With r2SCAN, we obtain for hexagonal Ba3 Ir2 O9 Sm1 (P6$_3$/mmc) (remark: 4f moments left out) a largest local moment of 0.16 μ_B, a μ_0M_s of 0.00 T, an abs((N_↑ − N_↓)/(N_↑ + N_↓)) at E$_F$ of 0.00 % and a lowest energy among non-FM spin configurations, referenced to FM of -7 meV per magnetic atom. Calculations on hexagonal Ga1 Hf6 Sb2 (P$\bar{6}$2m) with PBEsol yield a modulus of elasticity in shear of 66 GPa and a modulus of elasticity in tension of 168 GPa. With r2SCAN, we obtain for Zn24Ga24PO24N23 (Cm) a crystallographic density D$_x$ of 5.82 g cm⁻³, an energy relative to the most stable decomposition products of 93 meV/atom and a cohesive energy of 4.03 eV atom⁻¹. With r2SCAN, we obtain for tetragonal Ca1 Cd8 Hg15 Mg8 S32(103) surface (I$\bar{4}$) a surface energy γ of 0.5 J/m². With r2SCAN, we obtain for orthorhombic Mo1 Pd1 Si1 (Pnma) an incompressibility of 227 GPa. With r²SCAN+rVV10, we obtain for triclinic O2 Pb1 Rb2(01$\bar{1}$) surface (P$\bar{1}$) an ionization potential (IP) of 3.4 eV. With HSE06, we obtain for triclinic O13 P4 Pb3 (P$\bar{1}$) a volume per atom of 14 Å³/atom. As measured, it has a volume of 13.81 Å³/atom (diffraction). Calculations on orthorhombic Al4 As2 O9 (Pbam) with r2SCAN yield a volume per atom of 11 Å³/atom.